DFT results

With MS2, we obtain for Mn7Ge in Fm-3m a density of states within about 0.2 eV of the Fermi level of 0.997 states/eV per atom, a spin polarisation near the Fermi level of -53.20 % and a largest spin moment on one atom of 3.708 μB. With AM05, we obtain for NbTiN in P4/nmm (on the lattice of NbCrN) a density of states within about 0.2 eV of the Fermi level of 0.618 states/eV per atom. With SG4, we obtain for YPd5Al2 in I4/mmm a density of states within about 0.2 eV of the Fermi level of 0.264 states/eV per atom. With SCAN, we obtain for ScAuGa in P-62m a density of states within about 0.2 eV of the Fermi level of 0.217 states/eV per atom. With PBEsol+SOC, we obtain for Co3Zn4 in R-3m (on the lattice of Ir3Zn4) (remark: doubtful: a control may not isolate what it is meant to, or may not be quite as described) a density of states within about 0.2 eV of the Fermi level of 1.489 states/eV per atom and a largest spin moment on one atom of 1.331 μB. Calculations on Rb3NiH6 in Fm-3m with N12 yield a density of states within about 0.2 eV of the Fermi level of 0.324 states/eV per atom, a shear modulus (Hill average) of 9.73 GPa, a Young's modulus (Hill average) of 25.06 GPa, an elastic constant C11 of 33.13 GPa, an elastic constant C12 of 12.99 GPa and an elastic constant C44 of 9.50 GPa. With DFT-r2SCAN, we obtain for V2Au in C2/m a density of states within about 0.2 eV of the Fermi level of 0.941 states/eV per atom. Calculations on Fe6Al2O in Fm-3m (spins parallel) with AM05 yield a density of states within about 0.2 eV of the Fermi level of 1.235 states/eV per atom, a spin polarisation near the Fermi level of -33.38 % and a largest spin moment on one atom of 1.279 μB. Calculations on Mn3Ni5 in R-3m (at 2.5 GPa) with DFT-r2SCAN (remark: doubtful: it relaxed to a cell whose proportions differ from the given one's by over 8%) yield a density of states within about 0.2 eV of the Fermi level of 0.620 states/eV per atom, a spin polarisation near the Fermi level of -49.11 % and a largest spin moment on one atom of 3.627 μB. Calculations on PdS2 in Pnnm (+3.6% biaxial strain in the (100) plane) with DFT (LDA) yield a density of states within about 0.2 eV of the Fermi level of 0.559 states/eV per atom. Calculations on Au7Li in I4/mmm (on the lattice of Au7Cu) with DFT-PBEsol (remark: doubtful) yield a density of states within about 0.2 eV of the Fermi level of 0.260 states/eV per atom. Calculations on D019 Ni3Sn (+2% uniaxial strain along [0001]) with LAK yield a density of states within about 0.2 eV of the Fermi level of 0.634 states/eV per atom. Calculations on Ru2NiAl in Fm-3m (+1% biaxial strain in the (001) plane, other dimensions held) with DFT (LDA) yield a density of states within about 0.2 eV of the Fermi level of 1.173 states/eV per atom and a mean Fermi velocity of 2.682 10⁵ m/s. Calculations on YRu2Cd3 in P6/mmm with DFT-r2SCAN yield a density of states within about 0.2 eV of the Fermi level of 0.999 states/eV per atom, a shear modulus (Hill average) of 33.99 GPa, a Young's modulus (Hill average) of 92.81 GPa, an elastic constant C11 of 141.9 GPa, an elastic constant C12 of 105.5 GPa and an elastic constant C13 of 81.03 GPa. Calculations on W2N3Br3 in Pm with rev-vdW-DF2 yield a density of states within about 0.2 eV of the Fermi level of 0.365 states/eV per atom. Calculations on La2N in P63mc with DFT-r2SCAN yield a density of states within about 0.2 eV of the Fermi level of 0.926 states/eV per atom. Experiment gives unstrained CoPt3 (Pm-3m) an ordered moment of 1.64 μB (for Co, polarized neutron diffraction). Calculations on L12 CoPt3 (+2% biaxial strain in the (110) plane) with PBEsol+SOC yield a density of states within about 0.2 eV of the Fermi level of 1.438 states/eV per atom, a largest spin moment on one atom of 1.896 μB and a largest orbital moment on one atom, in size of 0.064 μB. Calculations on D019 MoCo3 with DFT-r2SCAN yield a density of states within about 0.2 eV of the Fermi level of 0.638 states/eV per atom, a spin polarisation near the Fermi level of 19.22 % and a largest spin moment on one atom of 0.810 μB. With DFT-PBEsol, we obtain for Ba3Pd2Cd2 in Immm a density of states within about 0.2 eV of the Fermi level of 0.533 states/eV per atom. Calculations on IrRhSi2 in P21/m (+0.5% biaxial strain in the (010) plane) with OFR2 (remark: doubtful: the average over energy may be far from the value at the Fermi level itself, and can even change the other way) yield a density of states within about 0.2 eV of the Fermi level of 0.336 states/eV per atom. With DFT-r2SCAN, we obtain for TiNi6Pb in P4/mmm (on the lattice of TiNi6Ge) a density of states within about 0.2 eV of the Fermi level of 0.369 states/eV per atom, a shear modulus (Hill average) of 115.9 GPa, a Young's modulus (Hill average) of 306.7 GPa, an elastic constant C11 of 398.8 GPa, an elastic constant C12 of 237.7 GPa and an elastic constant C13 of 238.5 GPa. With MS-PBEl, we obtain for ZrMnGe in P-62m (spins up-up-down) a density of states within about 0.2 eV of the Fermi level of 0.910 states/eV per atom, a spin polarisation near the Fermi level of 2.23 % and a largest spin moment on one atom of 3.296 μB. Calculations on Nb2S2SeTe in Pm with rVV10 yield a density of states within about 0.2 eV of the Fermi level of 0.813 states/eV per atom. Calculations on SnHg3STe3 in P3m1 with WC yield a density of states within about 0.2 eV of the Fermi level of 0.062 states/eV per atom.